Simulation summary

ordered In0.5Al0.5P in R3m, -2.4% uniaxial strain along [11-20] by r2SCAN+rVV10 → computed smallest direct gap 1.812 eV; vs lab value: In0.5Al0.5P (alloy, F-43m): smallest direct gap = 2.61 eV (film, 6e+17 carriers per cm³, p-type cladding layer in laser structure, photoreflectance)
SnGeS4, sheet, on the lattice of SnGeSe4 by HSE06+D3(BJ) → computed smallest direct gap 2.004 eV
Pt5AgCu3Al3 in P2/m, -3% biaxial strain in the (100) plane, other dimensions held by MACE-MPA-0 (machine-learned potential) → energy relative to the unstrained cell 37.49 meV/atom, mean in-plane stress, positive in tension -15.39 GPa
TeO2 in P4_32_12 by PET-OMAD-S (machine-learned potential) → bulk modulus 54 GPa; vs lab value: bulk modulus = 43.22 GPa (tetragonal, 298 K, isothermal, Hill average from single-crystal constants, ultrasonic pulse)
AlYO3 in P3m1 by MACE-MPA-0 (machine-learned potential) (remark: doubtful: it relaxed to a cell whose proportions differ from the given one's by over 8%) → shear modulus (Hill average) 43.44 GPa, Young's modulus (Hill average) 111.0 GPa, elastic constant C11 259.8 GPa, elastic constant C12 105.4 GPa, elastic constant C13 29.02 GPa, elastic constant C33 73.79 GPa
GeSb2Te4 in R3m by rVV10 → density 5.986 g/cm³, mean distance to the nearest neighbour 3.028 Å, lattice constant a 4.353 Å, lattice constant c 41.92 Å, mean distance from the Te site to its first shell of neighbours 3.093 Å; vs lab value: GeSb2Te4 (stable, layered, R-3m): density = 6.467 g/cm³ (calculated from lattice parameters)
MoFeSn in P6_3/mmc, -2% biaxial strain in the (0001) plane by DFT (PBEsol) → volume 14.9 Å³/atom
PbSi3Ge4 in P3m1 by DFT (PBE) (remark: doubtful: it includes the strain energy of another functional's geometry) → energy of formation 0.19 eV/atom
WV2ReS8 in P-6m2 by PBE+D3(BJ) → density 6.051 g/cm³, mean distance to the nearest neighbour 2.370 Å, lattice constant a 3.150 Å, lattice constant c 23.27 Å, mean distance from the V site to its 6 nearest neighbours 2.343 Å
cuprite Cu2O, -1.5% uniaxial strain along [111] by DFT (PBE) → lowest optical phonon at the zone centre (negative if imaginary) 68.28 cm⁻¹
LuTaO4 in P-4m2 by r2SCAN meta-GGA → volume 11.2 Å³/atom; vs lab value: LuTaO4 (P2/c): volume = 11.92 Å³/atom (diffraction)
CoAl in R-3m, +1% biaxial strain in the (0001) plane, other dimensions held by DFT-LDA → net moment 0.62 μB/atom
Pb3Sn2TiO9 in Pm by DFT (PBEsol) → volume 13.4 Å³/atom
AgTa2S4, nanosheet by DFT (PBEsol) → density of states within about 0.2 eV of the Fermi level 0.335 states/eV per atom
TiMoN2 in P-6m2, +1.5% uniaxial strain along [0001] by DFT-LDA → density of states within about 0.2 eV of the Fermi level 0.436 states/eV per atom
MnFe2Co4Ni5 in Pmmm, +3.6% uniaxial strain along [001], other dimensions held by MACE-MPA-0 (machine-learned potential) → energy relative to the unstrained cell 11.08 meV/atom, uniaxial stress, positive in tension 8.597 GPa
ordered Ba0.5Sr0.5ZrO3 in P4/mmm by DFT-LDA → lattice constant a 4.132 Å, lattice constant c 8.262 Å, density 5.927 g/cm³, mean distance to the nearest neighbour 2.227 Å, shortest distance from Zr to its first shell of neighbours 2.038 Å, longest distance from Zr to its first shell of neighbours 2.093 Å
GaAl2BP4 in Pm, -1% biaxial strain in the (001) plane by DFT (PBE) → computed smallest direct gap 0.925 eV
Ag5FCl4 in I4/mmm, +3% biaxial strain in the (100) plane by HSE06@PBE → computed smallest direct gap 2.552 eV
HfZrSiO6 in P3m1 by DFT (PBE) (remark: doubtful) → hole mass (harmonic mean over directions) 1.363 m_e
InGa2Al3N6 in P3m1, -3% uniaxial strain along [0001] by HSE06@PBE → computed smallest direct gap 2.567 eV
NbWTe4, nanosheet, +1.5% uniaxial strain in its plane, at right angles to a shortest lattice vector by PW91 → work function 4.93 eV
W2CoB2 in Immm by DFT (PBEsol) → lattice constant a 3.164 Å, lattice constant b 4.529 Å, lattice constant c 7.049 Å, density 14.74 g/cm³, mean distance to the nearest neighbour 2.093 Å, shortest distance from B to its first shell of neighbours 1.878 Å; vs lab value: a = 3.177, b = 4.564, c = 7.075 Å (diffraction, on the paper's own axes)
CoIr2NiSi4 in Pm by MS2 (remark: doubtful: it includes the strain energy of another functional's geometry) → energy of formation -0.46 eV/atom